DFT results

r2SCAN+U predicts that Cr4 Mg1 Mn1 O8 (#216) has a formation enthalpy of -2.48 eV per atom. HSE06+D3 predicts that SnSe2 (P21/c) has a formation enthalpy of -0.34 eV per atom. Measurements on SnSe2 (P-3m1) find a formation enthalpy of -120 kJ/mol (298 K, thermochemical tables). HSE06 predicts that PrGaO3 (Pnma) has a formation enthalpy of -2.74 eV per atom. r²SCAN predicts that As5 Nd1 O15 Rb2 (#9) has a formation enthalpy of -1.74 eV per atom. r2SCAN+rVV10 gives Bi4Sb3Te (R3m) a formation enthalpy of -0.01 eV per atom. PBEsol gives Nb1 Sn1 Ti2 (#63) a formation enthalpy of -0.36 eV per atom. r²SCAN predicts that As2 Pt1 Sr2 (#12) has a formation enthalpy of -1.17 eV per atom. r²SCAN gives In3GaO6 (R-3) a formation enthalpy of -1.89 eV per atom. r2SCAN+rVV10 predicts that Ag2 Al2 Se3 Te1 (#5) has a formation enthalpy of -0.62 eV per atom. r²SCAN gives Cu2 In2 S1 Se3 (#5) a formation enthalpy of -0.58 eV per atom. HSE06 gives Cd1 Cu2 Ge1 S4 (#121) a formation enthalpy of -0.54 eV per atom. r2SCAN+U predicts that Ni2MnTi3(PO4)6 (R3) has a formation enthalpy of -2.56 eV per atom.